DFT results

formula; symmetry; system; measured; theory; mean atomic volume [A^3/atom]
HfSeTe; F-43m; -; -; DFT-r2SCAN; 29.3
CdZnSeTe; I212121, No. 24; at 4 GPa; -; DFT-HSE06; 26.9
WC-type TaC; P-6m2; -; TaC (Fm-3m): volume 11.04 Å³/atom (diffraction); DFT-PBEsol; 11.3
TaW3Ru2; Cmm2, No. 35; -; -; DFT-HSE06; 15.4
SrAs2O6; C2/m, No. 12; -; -; r²SCAN+D3(BJ)-ATM; 12.7
Ti4CN3; I4/mmm, No. 139; -; -; DFT-HSE06; 9.5
magnesium telluride; R-3m, No. 166; -; MgTe (P63mc): volume 33.00 Å³/atom (diffraction); PBEsol+D3(BJ); 30.0
Ba3MgO; Pm-3m, No. 221; -2% equibiaxial strain in (001); -; SOGGA; 32.5
Sc2Ru3Ir; R-3m, No. 166; -; -; SevenNet-l3i5 (machine-learned potential); 16.6
Zn5SSe3Te; Imm2, No. 44; -; -; PET-OMat-S (machine-learned potential); 24.0
TaPt; P4/mmm, No. 123; -; -; PBEsol+SOC; 15.9
Zr2CrAu; Fm-3m, No. 225; -; -; DFT-PBEsol; 17.8
SnGeO4; P2/c, No. 13; -; -; PET-OMat-S (machine-learned potential); 10.9
Mg2Cd2S3Te; R3m, No. 160; -; -; DFT-r2SCAN; 26.6
YZrSb; P4/nmm; -; -; DFT-PBEsol; 24.6
TeS2; P-3m1; -; -; HSE06+D3; 24.7
BaSrO4; Pmmn, No. 59; 2/2 superlattice; -; mBEEF; 17.3
Cu2CoIrS4; Pm; -; -; LDA+U; 16.4
Ba4Mg3ZnGe4; I-42m, No. 121; -; -; DFT-r2SCAN; 28.1
In3GaSe2S2; R3m, No. 160; -; -; r²SCAN+D3(BJ); 26.7
Sr2BiBr2; I4/mmm, No. 139; -; -; GAM; 39.5
Ca2MgSe3; Immm, No. 71; -; -; DFT-r2SCAN; 24.3
Cs2NaTaSe4; I-42m, No. 121; -; -; TM; 33.9
MgLa2SiO6; I4/m, No. 87; -; -; PBEsol+D3(BJ); 10.7